Simulation summary

formula  space group  system  method  remark  result  experiment
ZnN2H4Te  P2_1  neutral hydrogen vacancy (site 3 of 4), supercell size: 32 atoms  DFT-LDA  -  theoretical highest occupied to lowest unoccupied eigenvalue gap 0.462 eV  -
In6NPAs4  C2  -  r²SCAN+rVV10  -  theoretical highest occupied to lowest unoccupied eigenvalue gap 0.016 eV  -
TiHfSi2O8  C222  neutral hafnium vacancy, supercell size: 48 atoms  DSH  -  theoretical highest occupied to lowest unoccupied eigenvalue gap 3.318 eV; total spin moment per cell 4 μB; largest local magnetic moment (spin contribution) 1.539 μB  -
Cd3Mg2STe4  Cm  antimony-for-magnesium substitution, sublattice concentration 1/6  SOGGA  -  theoretical highest occupied to lowest unoccupied eigenvalue gap 0.173 eV  -
vanadyl difluoride  Pnn2  -  HSEsol  -  theoretical highest occupied to lowest unoccupied eigenvalue gap 3.265 eV; largest local magnetic moment (spin contribution) 0.819 μB  -
Sr2ZnAsBi  Cmc2_1  -  r²SCAN+D3(BJ)+SOC  -  theoretical highest occupied to lowest unoccupied eigenvalue gap 0.171 eV  -
Ge2Bi2Te5  R3m  antimony-for-germanium substitution (site 2 of 2), sublattice concentration 1/8  optB86b-vdW  -  theoretical highest occupied to lowest unoccupied eigenvalue gap 0.000 eV  -
VP2O7  C2/c  Ta substituting for V, 1 in 4  r²SCANh  doubtful: the k-mesh, or the interpolation on it, may be too coarse  theoretical highest occupied to lowest unoccupied eigenvalue gap 0.147 eV  -
cadmium(II) oxide  P6_3mc  neutral cadmium vacancy (site 1 of 2), supercell size: 32 atoms  r²SCAN+D3(BJ)  doubtful: the moment doesn't fit the electron count, so bands are partly filled on this k-mesh  theoretical highest occupied to lowest unoccupied eigenvalue gap 0.000 eV  -
pyrite-type PbO2  Pa-3  C substituting for O, 1 in 16  OFR2  -  theoretical highest occupied to lowest unoccupied eigenvalue gap 0.000 eV  -
CdZnSnSe4  I-4  neutral Sn vacancy, 35-atom cell  DD-RSH-CAM  -  theoretical highest occupied to lowest unoccupied eigenvalue gap 1.102 eV  -
Mo2W2S5Te3  P3m1  -  DFT-LDA  -  theoretical highest occupied to lowest unoccupied eigenvalue gap 0.000 eV  -
ε-iron monosilicide  P2_13  iridium-for-silicon substitution, 25% Ir-doped  HSE06 hybrid DFT  doubtful: the moment doesn't fit the electron count, so bands are partly filled on this k-mesh  theoretical highest occupied to lowest unoccupied eigenvalue gap 0.000 eV; total spin moment per cell 10.26 μB; largest local magnetic moment (spin contribution) 2.687 μB  -
SbSe  C2/m  neutral Se interstitial, 36-atom cell  HSEsol  -  theoretical highest occupied to lowest unoccupied eigenvalue gap 0.055 eV  -
Au2KPSe4  I222  germanium-for-phosphorus substitution, sublattice concentration 1/4  DFT (PBEsol)  -  theoretical highest occupied to lowest unoccupied eigenvalue gap 0.000 eV  -
Ge3Sb2Se2Te4  Cm  -  HSE06 hybrid DFT  -  theoretical highest occupied to lowest unoccupied eigenvalue gap 0.192 eV  -
t-selenium  -  substitutional germanium dopant, 5.56% Ge-doped  TASK  -  theoretical highest occupied to lowest unoccupied eigenvalue gap 0.000 eV  -
AlIn3As2Sb2  Pmm2  selenium-for-arsenic substitution (next to 4 In), sublattice concentration 1/8  r2SCAN meta-GGA  -  theoretical highest occupied to lowest unoccupied eigenvalue gap 0.000 eV  -
Ca3ScCoO6  R-3c  Sn substituting for Co, 1 in 4  HSE06 hybrid DFT  -  theoretical highest occupied to lowest unoccupied eigenvalue gap 1.313 eV; total spin moment per cell 1 μB; largest local magnetic moment (spin contribution) 0.456 μB  -
Bi3SbS3Te3  Cm  neutral interstitial copper, supercell size: 30 atoms  DFT-LDA  -  theoretical highest occupied to lowest unoccupied eigenvalue gap 0.000 eV  -
Ga3In5Se8  P3m1  -  rVV10  -  theoretical highest occupied to lowest unoccupied eigenvalue gap 0.000 eV  -
W2S2SeTe  P3m1  -  M05-2X  -  theoretical highest occupied to lowest unoccupied eigenvalue gap 2.857 eV  -
chromium pentafluoride  Pbcm  -  HSE06 hybrid DFT  -  theoretical highest occupied to lowest unoccupied eigenvalue gap 2.948 eV; largest local magnetic moment (spin contribution) 0.904 μB  -
Al5P3As2  C2  neutral arsenic vacancy, supercell size: 30 atoms  evGW0@r²SCAN  -  theoretical highest occupied to lowest unoccupied eigenvalue gap 0.986 eV  -
niobium diarsenide  C2/m  zinc-for-arsenic substitution (8-fold site), sublattice concentration 1/24  HSE06 hybrid DFT  -  theoretical highest occupied to lowest unoccupied eigenvalue gap 0.000 eV  -
Cu2SO5  C2/m  -  HSE06 hybrid DFT  -  theoretical highest occupied to lowest unoccupied eigenvalue gap 3.050 eV; largest local magnetic moment (spin contribution) 0.778 μB  ordered moment 0.86 μB (monoclinic dolerophanite, for Cu, 1.5 K, neutron powder diffraction)
MoMgN2  P6_3/mmc  sodium-for-molybdenum substitution, sublattice concentration 1/8  DD-RSH-CAM  -  theoretical highest occupied to lowest unoccupied eigenvalue gap 0.000 eV  -
scheelite-type calcium molybdate  I4_1/a  cobalt-for-molybdenum substitution, sublattice concentration 1/4  HISS  -  theoretical highest occupied to lowest unoccupied eigenvalue gap 2.670 eV; total spin moment per cell 3 μB; largest local magnetic moment (spin contribution) 2.037 μB  -
AlGa2BN4  P-42m  neutral gallium vacancy, supercell size: 32 atoms  r²SCAN+D4  doubtful  theoretical highest occupied to lowest unoccupied eigenvalue gap 0.601 eV  -
kesterite Cu2ZnSnSe4  I-4  -  N12-SX  -  theoretical highest occupied to lowest unoccupied eigenvalue gap 0.765 eV  -
MnCrIn2O6  P1  neutral oxygen vacancy (site 2 of 6), supercell size: 30 atoms  MGGAC  -  theoretical highest occupied to lowest unoccupied eigenvalue gap 0.416 eV  -
In3GaS3Se3  R3  -  r²SCAN+D4  -  theoretical highest occupied to lowest unoccupied eigenvalue gap 0.128 eV  -